crystal & space group & theory & volume [Å³/atom] & experiment \\
\hline
MgZnIn4O8 & F-43m & r2SCAN meta-GGA & 12.7 & - \\
Ca2N & R-3m & PET-OMat-S (machine-learned potential) & 23.7 & volume 24.02 Å³/atom (298 K, diffraction) \\